- (10-10)-oriented wurtzite cadmium(II) telluride surface (P6_3mc, No. 186), film 7.9 angstroms in thickness: HSE06@PBE electron affinity (EA) 3.58 eV [measured: CdTe (F-43m): electron affinity = 4.28 eV]
- HfSe6SnZr (P312, No. 149), isolated sheet, 1L: optB88-vdW electron affinity (EA) 5.81 eV
- Sb2Se2Te (R3m, No. 160), isolated sheet, 1L: optB88-vdW (remark: doubtful) electron affinity (EA) 4.81 eV
- Ag2O, (111) film, about 8 Å thick, with Se for the outermost O: optB86b-vdW electron affinity (EA) 4.38 eV
- fergusonite YNbO4 (C2/c), (110) surface, 9.6 Å film: optB88-vdW electron affinity (EA) 2.15 eV
- BiSbSe2Te (R3m), sheet, 2 layers: PBEsol (remark: doubtful) electron affinity (EA) 4.67 eV
- (110)-oriented F2NaRb surface (P4/mmm, No. 123), film 10.6 angstroms in thickness: r2SCAN electron affinity (EA) 0.49 eV
- baddeleyite-type TiO2 (P21/c), (001) surface, 4.9 Å film: PBEsol electron affinity (EA) 4.69 eV [measured: TiO2 (phase not stated): electron affinity = 4.2 eV (approximate, solar cell photoanode)]
- CsKMnH6 (F-43m), (110) surface, 12.0 Å film: PBEsol electron affinity (EA) 3.13 eV
- (11-20)-oriented CuPt-type As2GaIn surface, film 10.6 angstroms in thickness: r2SCAN electron affinity (EA) 4.13 eV
- S4SnZr, isolated sheet: RPBE electron affinity (EA) 6.09 eV
- MoSe4W (Pmma, No. 51), isolated sheet, N = 2 layers: PBE0@PBE electron affinity (EA) 3.23 eV
- Ga2SeS (P3m1), sheet, 1 layer: r2SCAN+D3(BJ) (remark: doubtful) electron affinity (EA) 3.67 eV
- Ge2Si5C (I-4), (100) surface, 5.3 Å film: PBE electron affinity (EA) 4.24 eV
- (100)-oriented Al2NP surface (P-4m2, No. 115), film 16.0 angstroms in thickness: PBEsol+D3 electron affinity (EA) 4.17 eV
- (100)-oriented AlF5Fe surface (Immm, No. 71), film 3.6 angstroms in thickness: PBEsol electron affinity (EA) 4.81 eV
- (100)-oriented gallium orthoniobate surface (I-4m2, No. 119), film 3.8 angstroms in thickness: BLYP electron affinity (EA) 3.73 eV
- (100)-oriented As2Ga3Sb surface (I-4m2, No. 119), film 10.3 angstroms in thickness: PBEsol electron affinity (EA) 4.18 eV
- rhombohedral moly disulfide, isolated sheet, N = 4 layers: LDA (remark: doubtful) electron affinity (EA) 4.31 eV [measured: MoS2 (P63/mmc): electron affinity = 4 eV]
- AlCl3, Si substituting for Al in a sheet, 1 in 8: PBE electron affinity (EA) 4.89 eV
- (11-20)-oriented BeSTeZn surface (R3m, No. 160), film 7.8 angstroms in thickness: PBE electron affinity (EA) 3.35 eV
- (10-10)-oriented PbSSe2Sn2 surface (P-3m1, No. 164), film 14.5 angstroms in thickness: HSE06 electron affinity (EA) 4.06 eV
- (100)-oriented Ga3In2P5 surface (Imm2, No. 44), film 6.0 angstroms in thickness: PBE electron affinity (EA) 4.67 eV
- AlAsN2O (Cc), (010) surface, 5.8 Å film: PBEsol electron affinity (EA) 4.38 eV